Calculated properties

| crystal | symmetry | case | method | remark | result | lab value |
|---|---|---|---|---|---|---|
| ZrTeS4 | No. 10 | sheet, 2 ML | EV93 | doubtful | effective mass of electrons 0.60 mₑ | - |
| infinite-layer CaCuO2 | - | substitutional potassium on the calcium site (K_Ca), 1-in-8 replacement | r2SCAN meta-GGA | - | electronic DOS in a window of about ±0.4 eV centered on the Fermi energy 0.212 states/eV per atom | - |
| ZrTi2Sn2Se10 | - | sheet | HSE06 hybrid DFT | - | electron affinity (EA) 5.21 eV | - |
| Ta2WC3 | I4/mmm | (001) surface, 6.6 Å film | r2SCAN+rVV10+SOC | doubtful: it includes the strain energy of another functional's geometry | surface energy γ 1.82 J/m² | - |
| (110)-oriented VCo4Al5 surface | No. 123 | thickness t = 5.9 Å | DFT (PBEsol) | doubtful | electronic DOS in a window of about ±0.2 eV centered on the Fermi energy 0.785 states/eV per atom; spin polarization near the Fermi level 0.10 %; maximum spin magnetic moment on a single atom 1.230 μB | - |
| MgZnSe2 | No. 6 | - | HSE06 hybrid DFT | - | calculated band gap 2.94 eV | - |
| wurtzite MgTe | P63mc | Ir substituting for Mg, 6.25% Ir | DFT (PBEsol) | - | net spin magnetic moment per cell 3 μB; maximum spin magnetic moment on a single atom 1.355 μB | - |
| LaRhAgGa2 | No. 67 | - | r2SCAN meta-GGA | - | electronic DOS in a window of about ±0.4 eV centered on the Fermi energy 0.505 states/eV per atom | - |
| (100)-oriented NaMg2InSe4 surface | No. 121 | thickness t = 6.2 Å | DFT (PBEsol) | - | ionisation energy 5.39 eV | - |
| (010)-oriented FePdSb4 surface | No. 14 | thickness t = 6.4 Å | DFT (PBEsol) | doubtful: the cells may differ in a second way, such as a distortion that only some of them made, so their differences needn't come from the stated change | WF 4.52 eV | - |
| MgHfPt2SbAs | No. 43 | - | DFT (PBEsol) | - | calculated band gap 0.00 eV | - |
| (11-20)-oriented NaF3 surface | No. 166 | thickness t = 7.4 Å | TPSS | - | ionisation energy 8.04 eV | - |
| (10-10)-oriented Y2NO surface | No. 166 | thickness t = 9.8 Å | DFT (PBEsol) | - | electronic DOS in a window of about ±0.2 eV centered on the Fermi energy 0.271 states/eV per atom | - |
| Ag3Zn6Ga2BO12 | No. 23 | - | r2SCAN meta-GGA | - | ρ_calc 6.166 g cm⁻³; mean nearest-neighbour (NN) spacing 1.866 Å; a 4.822 Å; b 8.236 Å; c lattice constant 14.35 Å; average bond length from B to its 4 closest atoms 1.495 Å | - |
| Ti2MnFe | No. 123 | - | DFT (PBEsol) | - | speed of sound (longitudinal, polycrystalline) 6.816 km s⁻¹; v_t (polycrystal) 3.592 km s⁻¹; Debye temperature (elastic) 514.2 K | - |
| BeZnTeS | No. 8 | - | DFT (PBEsol) | - | mean atomic volume 20.6 Å^3/atom | - |
| (010)-oriented La4N2O3 surface | No. 12 | thickness t = 5.5 Å | HSE12 | - | calculated E_g (direct) 2.098 eV | - |
| Fe7Rh | No. 166 | neutral vacancy on the iron sublattice (V_Fe) (next to 11 Fe and 3 Rh), in the iron-rich limit, using a cell of 32 atoms | MACE-MPA-0 (machine-learned potential) | - | E_f 1.88 eV | - |
| (110)-oriented Sr2AgZn surface | No. 123 | thickness t = 5.4 Å | HSE06 hybrid DFT | doubtful: it includes the strain energy of another functional's geometry | surface energy γ 0.49 J/m² | - |
| TiNbCN | No. 187 | - | DFT (PBEsol) | - | C33 629.0 GPa; C44 137.7 GPa; Poisson's ratio from the Hill-averaged bulk and shear moduli 0.341 | TiNbCN (alloy, Fm-3m): Poisson's ratio 0.22 (sound velocity) |
| Ir6InAl | No. 123 | substitutional gold on the iridium site (Au_Ir) (next to 4 In and 8 Ir), 1-in-24 replacement | HSE06 hybrid DFT | doubtful: it includes the strain energy of another functional's geometry | substitution energy E_sub 0.16 eV | - |
| BaSiTe3 | P-1 | (100) surface, 5.6 Å film | r2SCAN meta-GGA | - | surface energy γ 0.11 J/m² | - |
| ZnO | - | substitutional hydrogen on the oxygen site (H_O), 1-in-24 replacement | SCAN+rVV10 | doubtful: it includes the strain energy of another functional's geometry | substitution energy E_sub 4.80 eV | - |
| (11-20)-oriented CaHgO2 surface | No. 194 | thickness t = 5.3 Å | r2SCAN+D3(BJ)-ATM | - | calculated band gap 2.58 eV | - |
| MgGa2HfO6 | R3 | - | WC | doubtful: it includes the strain energy of another functional's geometry | E_f -2.52 eV atom⁻¹ | - |
| MgCuO2 | No. 67 | - | HSE06 hybrid DFT | - | electronic DOS in a window of about ±0.4 eV centered on the Fermi energy 0.190 states/eV per atom | - |
| (110)-oriented NbW5Mo4 surface | No. 123 | thickness t = 8.9 Å | HSE06 hybrid DFT | doubtful: it includes the strain energy of another functional's geometry | surface energy γ 3.46 J/m² | - |
| foordite (SnNb2O6) | - | substitutional zirconium on the niobium site (Zr_Nb), 25% Zr-doped | r2SCAN+D3(BJ) | - | calculated largest gap near E_F 1.138 eV; calculated HOMO-LUMO gap 0.275 eV | undoped SnNb2O6 (C2/c): band gap 2.4 eV |
| MgFeRh4Al2 | No. 123 | neutral magnesium on the aluminum site (Mg_Al) (site 2 of 2), simulation box of 32 atoms | r2SCAN meta-GGA | - | electronic DOS in a window of about ±0.4 eV centered on the Fermi energy 0.259 states/eV per atom; spin polarization near the Fermi level 8.29 %; net spin magnetic moment per cell 17.64 μB; maximum spin magnetic moment on a single atom 3.379 μB | - |
| (110)-oriented Ni2GaSi surface | No. 123 | thickness t = 3.9 Å | MS-PBEl | - | WF 4.81 eV | - |
| BaCuSi2O6 | I4/mmm | neutral H interstitial, 40-atom cell | TASK | - | net spin magnetic moment per cell 5 μB; maximum spin magnetic moment on a single atom 0.883 μB | - |
| (110)-oriented MnCo2Ga3 surface | No. 123 | thickness t = 5.9 Å | DFT (PBEsol) | - | electronic DOS in a window of about ±0.2 eV centered on the Fermi energy 0.795 states/eV per atom; spin polarization near the Fermi level -22.47 %; maximum spin magnetic moment on a single atom 3.198 μB | - |